Computed values

orthorhombic InCu3O2 (space group Cmme)
functional: PBEsol
volume: 14.9 Å³/atom

orthorhombic TiVO4 (space group Cmmm), +4.5% uniaxial strain along [001]
functional: PET-OMat-S (machine-learned potential)
energy relative to the unstrained cell: 16.18 meV/atom
uniaxial stress, positive in tension: 11.07 GPa

tetragonal HfO2 (space group P42/nmc), +3% uniaxial strain along [100]
functional: HSE06@PBE
theoretical smallest direct gap: 6.382 eV
lab value: unstrained HfO2 (monoclinic, P21/c): smallest direct gap 5.61 eV (powder, 300 K, diffuse reflectance)

monoclinic PtPd2NiSi4 (space group Pm), +1.5% biaxial strain in the (001) plane
functional: LDA
density of states within about 0.2 eV of the Fermi level: 0.272 states/eV per atom
energy relative to the unstrained cell: 4.900 meV/atom
mean in-plane stress, positive in tension: 3.698 GPa

orthorhombic PtNiGeSi (space group Pmc21)
functional: PET-OMat-S (machine-learned potential)
bulk modulus: 150 GPa

tetragonal KNaLi2Se2 (space group P4mm), -2% biaxial strain in the (001) plane
functional: GW (G0W0 from PBE)
theoretical band gap: 3.62 eV

tetragonal WMoO6 (space group P4cc), +1% biaxial strain in the (001) plane
functional: PBEsol
energy relative to the unstrained cell: 0.561 meV/atom
mean in-plane stress, positive in tension: 1.323 GPa

VMnB2 (space group Amm2)
functional: PET-OMat-S (machine-learned potential)
volume: 8.7 Å³/atom

monoclinic GaAlN2 (space group C2/m)
functional: HSE06@PBE
theoretical band gap: 3.46 eV

SnGePb12 (space group R3m)
functional: r2SCAN
remark: doubtful: it includes the strain energy of another functional's geometry
energy of formation: 0.19 eV/atom

monoclinic Ga2AlBP4 (space group Pm), -4.5% biaxial strain in the (001) plane, other dimensions held
functional: PBEsol
energy relative to the unstrained cell: 60.83 meV/atom
mean in-plane stress, positive in tension: -13.30 GPa

orthorhombic Sn6C5Ge (space group Pmm2)
functional: PBEsol
energy of formation: 0.73 eV/atom

PdFe (space group P-6m2)
functional: PBEsol
net moment: 1.59 μB/atom
lab value: Fe0.5Pd0.5 (alloy, Fm-3m): saturation moment per atom 1.604 μB

VOCl, two-dimensional crystal, +1% biaxial strain in its plane
functional: HSE06
remark: doubtful: this k-mesh is coarse for a metal
electron affinity: 4.72 eV

orthorhombic Pb2SnS2Te (space group Immm)
functional: PET-OMat-S (machine-learned potential)
lowest optical phonon at the zone centre (negative if imaginary): -59.07 cm⁻¹

rhombohedral BaCaF2Cl2 (space group R-3m)
functional: PET-MAD-S 1.6 (machine-learned potential)
lowest optical phonon at the zone centre (negative if imaginary): 31.93 cm⁻¹

orthorhombic Cr2MoO9 (space group Cmmm)
functional: PET-OMat-S (machine-learned potential)
shear modulus (Hill average): 68.22 GPa
Young's modulus (Hill average): 167.2 GPa

cubic ZnMgFeH6 (space group F-43m)
functional: PBE
mean electron mass: 0.90 m_e

Cd2STe (space group P63mc), P3m1 order with 50% unlike pairs
functional: r2SCAN
density: 5.297 g/cm³
mean distance to the nearest neighbour: 2.623 Å

tetragonal In2PAs (space group P-4m2), -1% biaxial strain in the (110) plane
functional: PBE
strain normal to the (110) plane: 1.097 %

orthorhombic ScGe2TaO6 (space group Pmm2)
functional: MACE-MPA-0 (machine-learned potential)
remark: without LO-TO splitting
top optical phonon: 765 cm-1

monoclinic GaB2N2Sb (space group Cm), at 8 GPa
functional: r2SCAN
theoretical band gap: 0.00 eV

PdNiSi2 (space group Pmn21)
functional: PBEsol
volume: 13.4 Å³/atom

ZrSnSe4 (space group P-3m1), +1.2% biaxial strain in the (0001) plane
functional: PBE+D3(BJ)
lattice constant a: 3.828 Å
lattice constant c: 23.90 Å
density: 5.757 g/cm³
mean distance to the nearest neighbour: 2.712 Å
shortest distance from Se to its first shell of neighbours: 2.700 Å
longest distance from Se to its first shell of neighbours: 2.725 Å

Li3SrGaTe4 (space group P-43m)
functional: PBE
remark: doubtful
static permittivity: 10.4

monoclinic SnZnSi2O6 (space group C2/c), +0.75% biaxial strain in the (100) plane
functional: HSE06@PBE
theoretical band gap: 4.23 eV

Mg3NiSi2O8 (space group Pmc21)
functional: PBEsol
largest spin moment on one atom: 1.593 μB

tetragonal Sn3SeTe2 (space group I4/mmm)
functional: LDA
theoretical band gap: 0.00 eV

PbSeO3, two-dimensional crystal, +0.75% biaxial strain in its plane
functional: PBE0@PBE
electron affinity: 1.57 eV

SnSi11 (space group C222), +0.75% biaxial strain in the (001) plane
functional: PBEsol
density of states within about 0.4 eV of the Fermi level: 0.366 states/eV per atom
mean in-plane stress, positive in tension: 1.696 GPa

tetragonal MoP (space group I41md)
functional: r2SCAN
density of states within about 0.2 eV of the Fermi level: 0.554 states/eV per atom
mean Fermi velocity: 4.285 10⁵ m/s

trigonal Sn2Pb3Si3 (space group P3m1)
functional: PBEsol
volume: 27.7 Å³/atom